Computed values

chalcopyrite SnMgAs2, aluminum substitutional on tin (AlSn), 1 in every 8 substituted by PBE → substitutional energy 0.03 eV
rhombohedral Sb, neutral nitrogen in an interstitial position (N_i), -2% biaxial strain in the (0001) plane, 32-atom supercell by PBEsol → largest atomic shift in the host crystal 0.669 Å
AlIn2N3 (Cmc2_1) by PET-OMat-S (machine-learned potential) → bulk modulus K 138 GPa
MnP-type RhGe(001), 13.0 Å slab by rev-vdW-DF2 → electronic density of states near the Fermi level (within about 0.2 eV) 0.480 states/eV per atom
Sn3PbC2Ge2 (R3m) by PBEsol → volume per atom 21.6 Å^3/atom
Co2GeSi (P21), (001) surface, 4.6 Å film by PET-OMat-S (machine-learned potential) → E_surf 1.72 J m-2
bcc Fe by EAM (force field) → volume per atom 11.8 Å^3/atom; vs lab value: volume 11.73 Å³/atom (diffraction)
SiPCl (P1), Br substituting for Cl, 1 in 10 by r²SCAN+D4 (remark: doubtful: it includes the strain energy of another functional's geometry) → substitutional energy 0.39 eV
thortveitite (Sc2Si2O7), (110) slab, 15.4 Å slab by MACE-MPA-0+D3(BJ) (machine-learned potential) → E_surf 1.16 J m-2
hexagonal WSi2 (P6222) by PBEsol → calculated occupied-unoccupied gap 0.000 eV
ScSn2 (I41/amd), Hf substituting for Sc, 25% Hf by LDA → electronic density of states near the Fermi level (within about 0.4 eV) 0.452 states/eV per atom
Al2GaIn2As5(010) (Cm), 4.1 Å slab by PBEsol → electron affinity (EA) 3.70 eV
Al2GaPAs2 (P3m1) by PBE+D2 → calculated largest energy gap near the Fermi level 1.118 eV, calculated occupied-unoccupied gap 1.118 eV
GaInSb2 (P3m1), zinc substitutional on indium (ZnIn), 1 in every 9 substituted by PET-OMat-S (machine-learned potential) → substitutional energy 0.13 eV
Ti8C5 (R-3m), neutral H interstitial, 26-atom cell by PBE → largest atomic shift in the host crystal 0.017 Å
Al2NiTa(100) (I-4m2), 7.5 Å slab by LDA → mean distance to the closest neighbouring atom 2.485 Å, distance between the top and bottom atomic planes of the slab 6.080 Å, closest atom–atom distance 2.384 Å
Sn3Ge3N8 (R3), neutral Ge interstitial, 28-atom cell by PBEsol → calculated occupied-unoccupied gap 0.060 eV
TiZr3N2(010) (Amm2), 11.5 Å slab by r2SCAN → electronic density of states near the Fermi level (within about 0.2 eV) 0.762 states/eV per atom
Mo3Te2Se4, two-dimensional (2D) nanosheet by HSEsol → E_vac − E_VBM 5.52 eV
Cd4IBr5Cl2, two-dimensional (2D) nanosheet by PBE (remark: doubtful) → electron affinity (EA) 4.03 eV
WNbSe3Te (P3m1) by PBEsol (remark: doubtful: the average over energy may be far from the value at the Fermi level itself, and can even change the other way) → electronic density of states near the Fermi level (within about 0.4 eV) 0.482 states/eV per atom
As4Se3S3, two-dimensional (2D) nanosheet by PBE → calculated E_gap 1.63 eV
MgZr3 (Pm-3m), (111) surface, 5.1 Å film by PW91 (remark: doubtful: it includes the strain energy of another functional's geometry) → E_surf 1.42 J m-2
CsI3(001) (Pnma), 5.0 Å slab by PBEsol → electron affinity (EA) 3.86 eV
SnHf2GeO8 (Immm) by PBE → bulk modulus K 196 GPa
Al5GaN6 (Cm), carbon substitutional on nitrogen (CN) (site 1 of 6), C doping level: 5.56% by PBEsol → total spin moment per cell 1 Bohr magnetons, maximum local spin moment 0.177 Bohr magnetons
Ga2AlN3 (Immm), (010) surface, 8.3 Å film by PBE0@PBE → electron affinity (EA) 2.83 eV
trigonal Te (P3121), neutral Te interstitial, 27-atom cell, from the pure elements by LDA (remark: doubtful: it includes the strain energy of another functional's geometry) → E_f 2.60 eV
Al5BN6 (R3), In substituting for Al (site 3 of 3), 1 in 20 by PBEsol → a-axis length 5.274 Å, c 14.59 Å, ⟨d⟩ from the doped site to its 4 NNs 2.117 Å, change in average atomic volume 1.620 %
Al2ScInO6(001) (P2_1/c), 10.3 Å slab by vdW-DF-cx (remark: doubtful: it includes the strain energy of another functional's geometry) → E_surf 1.40 J m-2
Sn3TiO8 (Immm), aluminum substitutional on tin (AlSn) (site 2 of 2), Al doping level: 11.1% by AM05 → calculated largest energy gap near the Fermi level 1.623 eV, calculated occupied-unoccupied gap 0.000 eV
NiIrTi2Si2 (P2_1/m) by PBE → average nearest-neighbor distance around Ir (CN = 4) 2.432 Å